optB88-vdW predicts that HfTi4V2N7 (No. 160) (remark: doubtful: it includes the strain energy of another functional's geometry) has a ΔEf of -1.8 eV per atom.
PBEsol gives Pt4GeSi3 (No. 6) (+1% isotropic strain within the (010) plane) an a of 5.684 Å, a lattice constant b of 3.579 Å, a lattice parameter c of 6.032 Å, a theoretical density of 12.69 g/cc, a mean nearest-neighbour distance of 2.436 Å and a shortest center-to-vertex distance in the Ge coordination polyhedron of 2.514 Å.
PBE0 predicts that GaAl2Sb3 (No. 119) has a theoretical VBM–CBM gap of 1.9 eV.
r²SCAN predicts that Ni3Ag3Sn2 (No. 99) (pressure: 4 GPa) has a theoretical VBM–CBM gap of 0.0 eV.
PBEsol predicts that TiTa (No. 65) has a distance from titanium to the furthest atom in its first coordination sphere of 2.808 Å.
PBE predicts that HfVFe4 (P63/mmc) has a ΔEf of -0.2 eV per atom.
PBE gives cubic BaTiO3 (Pm-3m) (+1% biaxial strain in the (001) plane) a strain-induced change in total energy of 2.239 meV/atom and a ⟨σ∥⟩ (tension positive) of 2.907 GPa.
SevenNet-0+D3(BJ) (machine-learned potential) gives Li8GeO6 (R-3) an elastic stiffness c44 of 79.94 GPa, a ν_VRH of 0.264, a longitudinal acoustic velocity (polycrystalline average) of 7.895 km/s, a transverse elastic wave velocity in the polycrystal of 4.474 km/s and an elastic-constant Debye temperature TD of 742.5 K.
PBEsol predicts that Ge3TiO8 (P2/m) has a mean atomic volume of 10 Å³ per atom.
PBEsol predicts that AlB5N6 (No. 146) (pressure: 6 GPa) has a change in cell volume of -1.724 %.
PBEsol predicts that NaScO2 (No. 141) (remark: without LO-TO splitting) has a maximum zone-center phonon frequency (no LO-TO splitting) of 481 1/cm.
PBEsol predicts that NiAuSn8 (No. 21) (+1% isotropic strain within the (001) plane) (remark: doubtful) has a strain-induced change in total energy of 2.030 meV/atom.
r²SCAN predicts that Ruddlesden–Popper Ba3Sn2O7 (remark: doubtful) has a reciprocal of the direction-averaged inverse hole effective mass of 1.476 m_e.
LDA gives rock-salt GeSe a mean atomic volume of 21 Å³ per atom. As measured, GeSe (Pnma) has a volume of 22.91 Å³/atom (diffraction).
LDA predicts that Na2TaNbO6 (No. 148) (uniaxial strain ∥ [0001]: -3%) has a theoretical VBM–CBM gap of 2.3 eV.
PBEsol gives TaSbO5 (Amm2) an electron effective mass of 0.47 m_e.
MACE-MPA-0 (machine-learned potential) predicts that HfSi5C3Ge3 (P3m1) (remark: without LO-TO splitting) has a maximum zone-center phonon frequency (no LO-TO splitting) of 807 1/cm.
PBE+D3(BJ) predicts that HfPd2Te4Se2 (P3m1) (+1.6% biaxial strain in the (0001) plane) has an a of 3.957 Å, a lattice parameter c of 16.11 Å, a theoretical density of 8.057 g/cc, a mean nearest-neighbour distance of 2.702 Å, a shortest center-to-vertex distance in the Hf coordination polyhedron of 2.879 Å and a distance from hafnium to the furthest atom in its first coordination sphere of 2.890 Å.
SevenNet-0 (machine-learned potential) gives CaIn2AsP (No. 186) a mean atomic volume of 27 Å³ per atom.
HSE06 predicts that Ga3PAs2 (No. 119) has a theoretical VBM–CBM gap of 1.5 eV.
LDA gives CrVO4 (Cmmm) a theoretical density of 5.006 g/cc, a mean nearest-neighbour distance of 1.882 Å, an a of 6.246 Å, a lattice constant b of 6.302 Å, a lattice parameter c of 2.814 Å and an average nearest-neighbor distance at the 6-coordinate Cr site of 1.882 Å.
SevenNet-0 (machine-learned potential) predicts that Cu2NiPbS4 (No. 82) has a lowest q = 0 optical phonon frequency ν_opt (minus sign if imaginary) of 52.09 1/cm.
PBEsol gives HfWO5 (No. 51) (pressure: 2.5 GPa) a distance from hafnium to the furthest atom in its first coordination sphere of 2.451 Å and a change in cell volume of -1.178 %.
CHGNet 0.3.0+D3(BJ) (machine-learned potential) predicts that MgAgP (No. 62) (+1.5% isotropic strain within the (001) plane) (remark: without LO-TO splitting) has a maximum zone-center phonon frequency (no LO-TO splitting) of 305 1/cm.